Computed values

- tantalum pentoxide (Ta₂O₅) in Cmmm, uniaxial strain ε = +1.5% along [100]: PET-OMat-S (machine-learned potential) V/N 14.2 A^3/atom; vs experiment: unstrained Ta2O5 (Pmmm): volume = 12.73 Å³/atom (diffraction)
- Co₂PtNiAs₂ in P6̄2m: PET-OMat-S (machine-learned potential) (remark: without LO-TO splitting) ω_max(Γ) 291 cm-1